With PBEsol, we obtain for Co2CuF8Sr (010) in Cmmm, No. 65 (3.6 Å film) an E_surf of 0.4 J m⁻². With PBEsol, we obtain for Ag6Cu (11-20) in R-3m, No. 166 (4.3 Å film) an E_surf of 1.2 J m⁻². Calculations on Be6NiO8 in Fm-3m, No. 225 with HSE06 yield a ΔHf of -2.0 eV/atom. Calculations on AsPd3Se (001) in C2/m, No. 12 (12.8 Å film) with r2SCAN yield a work function Φ of 5.0 eV. Calculations on the (100) surface of NiAl2 in C2/m (6.4 Å film) with PBEsol yield a work function Φ of 4.5 eV. With rev-vdW-DF2, we obtain for TaSn3Te5SSe2 in Pm a reflectivity at 589 nm of 45.80 %, an index of refraction at 589 nm of 2.883, an Im(ñ) at 589 nm of 2.489, an index of refraction at 193 nm of 1.143 and an Im(ñ) at 193 nm of 1.983. With r2SCAN+SOC, we obtain for a neutral missing Te atom in Ba4BiOTe in Cmcm, No. 63 (28-atom cell) a density of states N(E) averaged over approximately EF ± 0.4 eV of 0.696 states/eV per atom. Calculations on BiBrCaS2 (010) in C2/m, No. 12 (4.0 Å film) with HSE06 yield a calculated minimum direct band gap of 3.464 eV. Calculations on CrB-type SiY with r2SCAN yield a density of states N(E) averaged over approximately EF ± 0.4 eV of 0.495 states/eV per atom. Calculations on an Ir atom occupying a Te lattice site (3-fold site) in Ga2Te5 in I4/m, No. 87 (1 in 20) with PBEsol yield a calculated largest energy gap near the Fermi level of 0.399 eV and a calculated ε(lowest unoccupied) − ε(highest occupied) of 0.000 eV. Measurements on Ga2Te5 (I4/m) find a smallest direct gap of 1.36 eV (film, optical absorption corrected for scattering). With r2SCAN, we obtain for Li substituting for Cu in Ti5Cu in Cmmm (1 in 6) a density of states N(E) averaged over approximately EF ± 0.4 eV of 1.372 states/eV per atom. With PBEsol+DMFT, we obtain for a neutral H interstitial defect in Cr2GeSe6V in R3, No. 146 (40-atom cell) a highest long-lived on-site d-electron moment in the paramagnetic (PM) phase of 3.280 μB and a largest instantaneous d-electron local moment of 3.503 μB. Calculations on a neutral Si vacancy (next to 6 Ti) in Ti5MoC4Si2 in P3m1 (48-atom cell, from the pure elements) with r2SCAN yield a defect formation energy of 2.1 eV. With HSE06, we obtain for a Ga atom occupying a Tl lattice site in PdTlYb in P31m, No. 157 (1 in 9) a ΔE_sub of -0.3 eV. Calculations on a neutral La-on-Ir antisite in LaIrZn in Pnma (24-atom cell) with r2SCAN yield an average outward displacement of the defect's nearest neighbors of 0.208 Å and a maximum atomic displacement in the host lattice of 0.347 Å. Calculations on Al3PAs2 in C2 with r2SCAN yield a hole effective mass (harmonic mean over directions) of 0.298 m0. Calculations on Al23PbRu4 in Cm, No. 8 with HSE06 yield a density of states N(E) averaged over approximately EF ± 0.4 eV of 0.236 states/eV per atom. With LDA, we obtain for In3AlP2SbAs in Cm a bulk elastic modulus of 64 GPa. With PBEsol, we obtain for β-OsP4 (001) in P-1, No. 2 (11.7 Å film) an IP of 5.1 eV. Calculations on 3R-S2W with r2SCAN+D3(BJ) yield a mean atomic volume of 18 A^3/atom. Experiment gives it a volume of 17.74 Å³/atom (diffraction). Calculations on a neutral missing Sr atom in SrY3Zn4 in P4/mmm, No. 123 (32-atom cell) with r2SCAN+rVV10 yield a density of states N(E) averaged over approximately EF ± 0.4 eV of 0.714 states/eV per atom. With SevenNet-l3i5 (machine-learned potential), we obtain for GaLa6Sb2 in P-62m, No. 189 an elastic constant C44 of 16.71 GPa, a νH of 0.388, a polycrystalline P-wave velocity of 3.406 km/s, a polycrystalline shear wave velocity of 1.455 km/s and a Debye temperature ΘD from the average sound velocity of 153.3 K. Calculations on a neutral Mn-on-Al antisite in YMn2Al2C in P4/mmm (24-atom cell, from the pure elements) with HSE06 (remark: doubtful: it includes the strain energy of another functional's geometry) yield a defect formation energy of 1.3 eV. Calculations on neutral antisite Co on the B sublattice in B2CoO6Tl in R-3, No. 148 (30-atom cell) with r2SCAN yield an average outward displacement of the defect's nearest neighbors of 0.102 Å and a maximum atomic displacement in the host lattice of 0.342 Å. With r2SCAN+D3(BJ)-ATM, we obtain for Sb substituting for P in Rh4SiP in R-3m (1 in 4) a density of states N(E) averaged over approximately EF ± 0.4 eV of 0.513 states/eV per atom. Calculations on Mg2AlGa3O8 in Cm with PBEsol yield a mean atomic volume of 10 A^3/atom. With OFR2, we obtain for Ta15W in Pm-3m, No. 221 a density of states N(E) averaged over approximately EF ± 0.4 eV of 1.261 states/eV per atom. Calculations on a neutral As vacancy (site 1 of 3) in Ga9NAs8 in P31m (36-atom cell) with HSE06 (remark: doubtful: a missing or small moment may come from starting with too little spin, or none) yield a calculated ε(lowest unoccupied) − ε(highest occupied) of 0.000 eV. With r2SCAN, we obtain for the (110) surface of Hf8Al in I4/mmm (13.2 Å film) a work function Φ of 4.1 eV. Calculations on a neutral missing Ti atom (site 1 of 3) in PdTa2Ti5 in Fmm2, No. 42 (32-atom cell) with r2SCAN yield a density of states N(E) averaged over approximately EF ± 0.4 eV of 1.275 states/eV per atom. Calculations on MnP-type AsFe (001) in Pnma, No. 62 (5.9 Å film) with HSEsol (remark: not the ground state) yield a total magnetic moment per atom of 1.4 μB/atom. With BEEF-vdW, we obtain for a S atom occupying a N lattice site in NNi3 in P6_322, No. 182 (25% S) a density of states N(E) averaged over approximately EF ± 0.4 eV of 0.638 states/eV per atom.